First-principles data

crystal  space group  case  theory  remark  result  observed
L21 Ni2ZnGe  -  neutral Ni-on-Zn antisite (Ni_{Zn}), supercell of 32 atoms  DFT (LDA)  -  DOS near EF (about ±0.4 eV) 0.535 states/eV per atom  -
ScIn3N4  Pm-3m  -  DFT-PBEsol  doubtful: it includes the strain energy of another functional's geometry  ΔE_mix vs. Fm-3m InN and Fm-3m ScN 57.62 meV/atom  -
monoclinic Ni3Al4(001) surface  C2/m, monoclinic  18.6 Å thick film  DFT-PBEsol  -  γ_surf 2.32 J m⁻²  -
orthorhombic Nb3Mo3Al2  Pmm2, orthorhombic  -  DFT (LDA)  -  ΔEf -0.23 eV per atom  -
LiInO2  I41/amd  Ni substituting for Li, under +1.2% of biaxial strain in the (001) plane, 25% Ni  DFT-HSE06  doubtful: the moment doesn't fit the electron count, so bands are partly filled on this k-mesh  calculated HOMO-LUMO energy gap ΔEHL 0.000 eV; total magnetization of the cell 1.111 Bohr magnetons; maximum local spin moment 1.094 Bohr magnetons  -
trigonal InBP2  P3m1, trigonal  Zn at the In position (Zn_{In}), 1 out of 9  DFT-r2SCAN  -  unit cell dimension a 3.602 Å; cell length c 6.296 Å; average bond length at the dopant site (4 nearest neighbors) 2.307 Å; ΔV_atom/V_atom -2.483 %  -
monoclinic Bi2InSbTe6  Pm, monoclinic  -  r²SCAN+D3(BJ)  -  unit cell dimension a 7.499 Å; unit-cell parameter b 4.336 Å; cell length c 10.59 Å; mass density 7.030 g cm⁻³; mean nearest-neighbor separation 3.003 Å; lattice angle β of the conventional cell 103.0 degrees  -
rock-salt NaF(001) surface  -  7.0 Å thick film  DFT-PBEsol  -  calculated Eg (direct) 5.705 eV  bulk NaF (Fm-3m): band gap = 12.0 eV (298 K, approximate value)
TlGaSSe  -  neutral S-on-Se antisite (S_{Se}) in a sheet, pure-element reservoirs, 36-atom supercell  DFT-PBE  -  energy of formation -0.02 eV  -
o-HfO2  Pca2_1, orthorhombic  Nb at the Hf position (Nb_{Hf}), Nb doping level: 12.5%  DFT-PBEsol  -  total magnetization of the cell 1 Bohr magnetons; maximum local spin moment 0.687 Bohr magnetons  -
Cu2InAlO4  C2/m  neutral H interstitial, under -0.5% of biaxial strain in the (001) plane (on the ordered crystal's own axes), 32-atom cell  DFT-PBEsol  -  total magnetization of the cell 0.986 Bohr magnetons; maximum local spin moment 0.181 Bohr magnetons  -
orthorhombic SnGeO4  Pnc2, orthorhombic  neutral Sn-on-Ge antisite (Sn_{Ge}), pure-element reservoirs, 24-atom supercell  DFT-PBE  doubtful: it includes the strain energy of another functional's geometry  energy of formation 0.55 eV  -
orthorhombic Ru4CoNiAl6(010) surface  Cmmm, orthorhombic  18.5 Å thick film  SevenNet-0 (machine-learned potential)  -  γ_surf 2.09 J m⁻²  -
trigonal TaNb2CN2  P3m1, trigonal  Bi at the Nb position (Bi_{Nb}) (next to 6 N), 1 out of 8  DFT (LDA)  doubtful: it includes the strain energy of another functional's geometry  substitutional energy 7.29 eV  -
trigonal HfSSe  P3m1, trigonal  Bi at the Hf position (Bi_{Hf}) (site 4 of 5), 1 out of 15  PBE+D3(BJ)  -  substitutional energy 4.11 eV  -
hexagonal CaMg2S3O12  P6_3/m, hexagonal  -  SevenNet-l3i5 (machine-learned potential)  -  ΔEf -2.04 eV per atom  -
cubic La3YAl4O12  Im-3m, cubic  -  DFT (LDA)  doubtful  harmonic average of the effective mass of holes over crystal directions 0.860 m₀  -
Al3BN4  -  freestanding sheet  PBE+D3  -  ΔEf -0.75 eV per atom  -
hexagonal HfZrN2  P-6m2, hexagonal  -  DFT-PBEsol  -  DOS near EF (about ±0.4 eV) 0.247 states/eV per atom; isotropic shear modulus μ (Hill approximation) 166.3 GPa; VRH-averaged elastic modulus E 415.2 GPa; elastic constant C11 529.5 GPa; elastic constant C12 152.8 GPa; elastic constant C13 136.8 GPa  -
BaSiN2  Cmce  -  PET-MAD-S 1.6 (machine-learned potential)  -  atomic volume 15.2 Å3/atom  volume = 15.09 Å³/atom (150 K, diffraction)
tetragonal Nb3Ga2  P4/mbm, tetragonal  Ta at the Nb position (Ta_{Nb}) (4-fold site), 1 out of 18  DFT-PBEsol  -  DOS near EF (about ±0.4 eV) 0.415 states/eV per atom  -
β-quartz GeO2  P6_222, hexagonal  -  DFT-r2SCAN  -  atomic volume 16.3 Å3/atom  GeO2 (P42/mnm): volume = 9.26 Å³/atom (diffraction)
monoclinic AlSe  C2/m, monoclinic  freestanding sheet, thickness of 2 layers  rev-vdW-DF2  -  ionization potential (IP) 5.23 eV  -
monoclinic Al5GaP2As3Sb  Cm, monoclinic  Zn at the Al position (Zn_{Al}) (next to 1 As, 1 P and 2 Sb), Zn doping level: 20%  DFT-PBEsol  -  calculated HOMO-LUMO energy gap ΔEHL 0.000 eV  -